In2Ga3AlAsP5 (P1) by LDA -> volume 22 Å³/atom
ordered Hf0.5Ti0.5O2 (P21212), (010)-oriented surface, 5.1 Å film by GGA-PBE -> computed band gap 3.0 eV; vs experiment: Hf0.5Ti0.5O2 (orthorhombic, Pbcn): optical gap = 3.42 eV (film, annealed, indirect allowed transition, XPS Hf:Ti 0.38:0.62, optical absorption)
ordered Ga0.25Al0.75N (Pm) by PET-OMAD-S (machine-learned potential) -> formation energy -1.3 eV/atom
MnBi2Te4 (manganese bismuth telluride) (R-3m), two-dimensional crystal, 2 layers by revTPSS -> largest spin moment on one atom 4.193 μB
AlBAs2 (R3m), (11-20)-oriented surface, 12.8 Å film by GGA-PBE -> electron affinity 4.5 eV
zinc-blende GaSb, (110)-oriented surface, 10.8 Å film by MACE-MPA-0 (machine-learned potential) -> surface energy 0.4 J/m2
MoSSe (P-6m2) by PBE0@PBE -> computed widest gap near the Fermi level 1.817 eV, computed gap between filled and empty levels 1.817 eV; vs experiment: MoSSe (Janus 1H monolayer, P3m1): optical gap = 1.75 eV (monolayer, 77 K, photoluminescence)
Mg2PCl (R3m), Te at the Cl position (TeCl), under +1.2% of biaxial strain in the (0001) plane (on the ordered crystal's own axes), 1 in 7 by GGA-PBE -> lattice constant a 4.302 Å, lattice constant c 20.50 Å, mean distance from the doped site to its 4 nearest neighbours 2.816 Å, change in volume per atom 4.194 %
W2MoSi6 (tungsten molybdenum silicide) (Fmmm), neutral missing Si atom (VSi) (next to 1 Mo, 5 Si and 4 W), 27-atom cell, from the pure elements by PET-OMat-S (machine-learned potential) -> formation energy 2.3 eV
ordered Ge0.5Si0.5O2 (Cmmm), (100)-oriented surface, 6.1 Å film by HSE06@PBE -> electron affinity 4.4 eV
NiO (R-3m), Cu substituting for Ni, 1 in 14 by GGA-PBEsol -> net spin moment of the cell 1 μB, largest spin moment on one atom 1.258 μB
GaAs (gallium arsenide), film, in (110) orientation,, about 10 Å thick by GGA-PBE -> electron affinity 4.1 eV
MoGeSi (Fdd2), (010)-oriented surface, 4.4 Å film by r²SCAN -> mean distance to the nearest neighbour 2.505 Å, distance between the film's outermost nuclei 2.491 Å, shortest distance between two atoms 2.448 Å
SnSSe, sheet by GGA-PBE (remark: doubtful) -> ionization energy 6.1 eV
pyrite-type SiP2 (Pa-3), (001) surface, 5.7 Å film by GGA-PBEsol -> surface energy 0.7 J/m2
MoSeTe (R3m), sheet, 5 layers by PBE+D3(BJ) -> mean distance to the nearest neighbour 2.594 Å, height between the outermost atoms 29.64 Å, mean spacing of the layers 6.538 Å